compound; symmetry; case; theory; remark; result; observed
CuNi2AgAl4; P4/mmm; -; LDA; -; "density 6.511 g cm⁻³; average nearest-neighbor distance ⟨dNN⟩ 2.522 Å; cell length a 4.141 Å; unit-cell parameter c 5.900 Å; average distance from the Cu site to its 8 nearest neighbors 2.501 Å"; -
hexagonal LaCl₃; -; -; r²SCAN; -; "cell length a 7.524 Å; unit-cell parameter c 4.373 Å; density 3.799 g cm⁻³; average nearest-neighbor distance ⟨dNN⟩ 2.953 Å; distance from chlorine to the closest atom in its first coordination shell 2.953 Å; maximum distance from Cl to its first-shell neighbors 2.968 Å"; a = 7.478, c = 4.375 Å, density = 3.863 g/cm³ (hexagonal, 298 K, X-ray density)
Fe₂Co₅; No. 139; -1% biaxial strain in the (001) plane; EAM (force field); -; atomic volume 11.2 Å^3/atom; -
SnGeSi₂O₈; No. 6; +1.5% biaxial strain in the (001) plane; PBEsol; -; electron effective mass m* 0.31 m0; -
fcc Ni; -; started as Fmmm; r²SCAN; -; atomic volume 10.5 Å^3/atom; volume = 10.94 Å³/atom (293 K, diffraction)
Ga₄AlP₄As; No. 160; -; r²SCAN; doubtful: it includes the strain energy of another functional's geometry; E_f -0.55 eV atom⁻¹; -
Sr₂PbMnO₆; No. 164; -; mBJ; not the ground state; net magnetic moment μ 0.30 μB per atom; -
BaMgOS; No. 160; -; HSE06@PBE; -; computed minimum vertical band gap 3.714 eV; -
MgCdZn₂O₄; No. 6; -; PBEsol; -; "hole conductivity effective mass (directional harmonic mean) 0.512 m0; modulus of rigidity (Hill average) 32.63 GPa; E_VRH 90.10 GPa; Poisson's ratio (Hill) 0.381; polycrystalline longitudinal sound velocity 5.628 km s⁻¹"; -
Pt2GaBi; Pmmn; -; rev-vdW-DF2; -; DOS near EF (about ±0.2 eV) 0.435 states/eV per atom; -
beta-P₄S₅; -; +1.5% uniaxial strain along [001], other dimensions held; rev-vdW-DF2; -; computed bandgap energy 2.07 eV; -
ZrMoS₅; No. 6; at 2 GPa; SevenNet-l3i5 (machine-learned potential); doubtful: it relaxed to a cell whose proportions differ from the given one's by over 8%; atomic volume 22.5 Å^3/atom; -
zinc-blende ZnTe; -; -; PBE; without LO-TO splitting; highest Γ-point phonon frequency 167 cm-1; highest zone-centre phonon = 177 cm⁻¹ (zinc blende, single crystal, 300 K, off-resonance Raman)
Zr10AlGaSi6; P-31m; -; PET-MAD-S 1.6 (machine-learned potential); -; K0 120 GPa; -
rutile-type RuO₂; -; -; optB88-vdW; -; atomic volume 10.7 Å^3/atom; volume = 10.45 Å³/atom (diffraction)
damiaoite (PtIn₂); -; +1% biaxial strain in the (001) plane; r²SCAN; -; "DOS near EF (about ±0.2 eV) 0.369 states/eV per atom; Fermi-surface average of vF 11.72 10⁵ m/s; E(ε) − E(0) 1.724 meV atom⁻¹; direction-averaged in-plane stress σip (positive for tension) 1.269 GPa"; -